Computed values

| Crystal | Symmetry | System | Theory | Remark | Result | expt. |
|---|---|---|---|---|---|---|
| Cd5S4Se | R3m | - | MACE-MPA-0 (machine-learned potential) | - | formation enthalpy -0.64 eV/atom | - |
| BeCl2 | Fm-3m | - | CHGNet 0.3.0+D3(BJ) (machine-learned potential) | - | V/N 15.7 Å^3/atom | BeCl2 (Ibam): volume 22.58 Å³/atom (diffraction) |
| CoLa2NiS6 | R-3 | - | RPBE | - | magnetic moment per atom 0.10 Bohr magnetons per atom | - |
| Cl2P2TiZr | - | nanosheet, in-plane strain: +2%, biaxial | DFT (r2SCAN) | doubtful | EA 5.66 eV | - |